{"compound": "shcherbinaite (O5V2)", "system": "external pressure of 5 GPa", "observed": "O5V2 (Pmmn) at ambient pressure: volume = 12.80 Å³/atom (292 K, diffraction)", "method": "DFT-PBE", "volume [Å³ per atom]": 12.2}
{"compound": "As3In4Sb", "space_group": "P-43m, no. 215", "method": "SevenNet-l3i5 (machine-learned potential)", "shear modulus (Hill average) [GPa]": 18.39, "Young's modulus (Hill average) [GPa]": 48.30, "elastic constant C11 [GPa]": 61.82, "elastic constant C12 [GPa]": 33.69, "elastic constant C44 [GPa]": 22.01, "Poisson's ratio (Hill average)": 0.313}